With AM05, we obtain for cubic InN (under biaxial strain of +1.6% in the (001) plane, other dimensions fixed) (remark: without LO-TO splitting) a highest zone-center phonon of 426 cm⁻¹. As measured, InN (F-43m) has a highest zone-centre phonon of 457 cm⁻¹ (film, Raman scattering).
With DFT (r2SCAN), we obtain for Ba3Hf2PbO9 (space group P-3m1) (remark: without LO-TO splitting) a highest zone-center phonon of 786 cm⁻¹.
With hybrid DFT (HSE06), we obtain for monoclinic NaLi3B2F10 (space group No. 12) (+0.5% (001) biaxial strain) (remark: without LO-TO splitting) a highest zone-center phonon of 1111 cm⁻¹.
Calculations on MgZn5O6 (space group P31m) with rigid-ion Morse (force field) (remark: without LO-TO splitting) yield a highest zone-center phonon of 653 cm⁻¹.
Calculations on trigonal SrMg2N2 (space group No. 164) with DFT (PBEsol) (remark: without LO-TO splitting) yield a highest zone-center phonon of 486 cm⁻¹.
With DFT (PBEsol), we obtain for tetragonal CaNiSiGe2 (space group No. 107) (remark: without LO-TO splitting) a highest zone-center phonon of 374 cm⁻¹.
Calculations on TiNb2Ru2N5 (space group P3m1) with DFT (PBEsol) (remark: without LO-TO splitting) yield a highest zone-center phonon of 633 cm⁻¹.
Calculations on monoclinic MgWS4 (space group No. 13) with DFT (LDA) (remark: without LO-TO splitting) yield a highest zone-center phonon of 459 cm⁻¹.
Calculations on tetragonal ZrHf2CuN (space group No. 123) with PET-OMAD-S (machine-learned potential) (remark: without LO-TO splitting) yield a highest zone-center phonon of 632 cm⁻¹.
With DFT (r2SCAN), we obtain for tetragonal KRb3Pt2H4 (space group No. 115) (under uniaxial strain of -0.8% in the [100] direction) (remark: without LO-TO splitting) a highest zone-center phonon of 2014 cm⁻¹.
With DFT (PBEsol), we obtain for trigonal HfTiVN3 (space group No. 156) (under biaxial strain of +1.6% in the (0001) plane, other dimensions fixed) (remark: without LO-TO splitting) a highest zone-center phonon of 562 cm⁻¹.
Calculations on tetragonal PbHg2ZnS4 (space group No. 121) (in the unit cell of CdHg2ZnS4) with hybrid DFT (HSE06) (remark: without LO-TO splitting) yield a highest zone-center phonon of 334 cm⁻¹.
Calculations on monoclinic ScSbTi4O11 (space group No. 8) with DFT (PBEsol) (remark: without LO-TO splitting) yield a highest zone-center phonon of 916 cm⁻¹.
With DFT (r2SCAN), we obtain for NbRhGe (space group F-43m) (remark: without LO-TO splitting) a highest zone-center phonon of 244 cm⁻¹.
Calculations on tetragonal LaTiSiGe2 (space group No. 119) with DFT (PBEsol) (remark: without LO-TO splitting) yield a highest zone-center phonon of 293 cm⁻¹.
Calculations on monoclinic RbKTl2Cu4Te4 (space group No. 12) with DFT (PBEsol) (remark: without LO-TO splitting) yield a highest zone-center phonon of 194 cm⁻¹.